DFT results

| Compound | Space group | Case | Theory | Result | experiment |
|---|---|---|---|---|---|
| BaBiTaO₆ | P-6c2 | - | r2SCAN | computed band gap 1.88 eV | - |
| Ba₂CdH₆ | I4/mmm | - | HSE06 | net moment 0.00 μB/atom | - |
| MgH(BH₄) | I2₁2₁2₁ | - | DD-RSH-CAM | computed excess of the least direct gap over the band gap by DD-RSH-CAM 0.64 eV | - |
| Pb₂ZrO₄ | I4/mmm | - | r2SCAN+rVV10 | bulk modulus 57 GPa | - |
| TeF₄ | P2₁2₁2₁ | - | r2SCAN+rVV10 | density 4.78 g/cm³; energy above competing phases -196 meV/atom; cohesive energy 3.48 eV/atom | density = 4.21 g/cm³ (orthorhombic, single crystal, from lattice constants, X-ray diffraction) |
| ilmenite-type TlSbO₃ | - | - | HSE06 with spin-orbit coupling | band gap with spin-orbit coupling in HSE06 3.18 eV; spin splitting at the valence edge in HSE06 0.000 meV; Rashba coefficient of the valence edge in HSE06 0.00 eV Å; spin splitting at the conduction edge in HSE06 0.000 meV; Rashba coefficient of the conduction edge in HSE06 0.00 eV Å; valley splitting of the valence edge in HSE06 0.000 meV | - |
| Ni(NH₃)₂Br₂ | C2/m | - | r2SCAN+rVV10 | largest atomic moment 1.54 μB; magnetisation 0.00 T; lead of parallel spins over the best other order -7 meV per magnetic atom | - |
| O3-NaScO₂ | - | spin polarization neglected | r2SCAN | volume 11.6 Å³/atom | NaScO2 (R-3m): volume = 11.77 Å³/atom (diffraction) |
| ScReC₂ | Pnma | - | r2SCAN | net moment 0.00 μB/atom | - |
| Sb₂O₅ | C2/c | - | r2SCANh | computed band gap 2.31 eV | Sb2O5 (phase not stated): band gap = 3.0 eV (anodic passive film on the metal) |
| BaGdAuSe₃ | Cmcm | - | r2SCAN | energy of formation -1.74 eV/atom | - |
| Cu₂CoO₃ | Cmc2₁ | - | r2SCAN | energy of formation -0.77 eV/atom | - |
| BaSr₂F₆ | P-3m1 | - | HSE06 | net moment 0.00 μB/atom | - |
| PuCrH9 | P-6m2 | - | r2SCAN | volume 6.9 Å³/atom | - |
| Ti₃TaC₄ | I4/mmm | - | r2SCAN | density 7.44 g/cm³; energy above competing phases -3 meV/atom; cohesive energy 7.53 eV/atom; states at Fermi level 0.22 per eV per atom | - |
| Y₂NiSi₂ | C2/m | - | r2SCAN | largest atomic moment 0.18 μB; magnetisation 0.08 T; size of the spin polarisation at Fermi level 35 %; lead of parallel spins over the best other order 3 meV per magnetic atom | - |
| RbGd₂AsS₂ | P-3m1 | - | PBE | density 5.41 g/cm³; energy above competing phases 4 meV/atom; cohesive energy 4.63 eV/atom | - |
| MnP-type CoP | - | spin polarization neglected | r2SCAN | computed band gap 0.00 eV | - |
| Sc₂BeSi₂ | P4/mbm | - | r2SCAN | volume 16.2 Å³/atom | - |
| U₄Al₂C₃ | P4/mmm | - | PBE | energy of formation -0.06 eV/atom | - |
| Cs₂EuMg₂Te₄ | Ima2 | - | PBE | density 4.21 g/cm³; energy above competing phases -2 meV/atom; cohesive energy 2.91 eV/atom | - |
| TlInTeSe | Fmmm | - | rev-vdW-DF2 | computed band gap 0.32 eV | - |
| AlAsO₃ | R-3 | - | r2SCAN+rVV10 | shear modulus 38 GPa; Young's modulus 92 GPa | - |
| LaCuS₂ | P2₁/c | - | r2SCAN | electronic permittivity by r2SCAN 8.24 | - |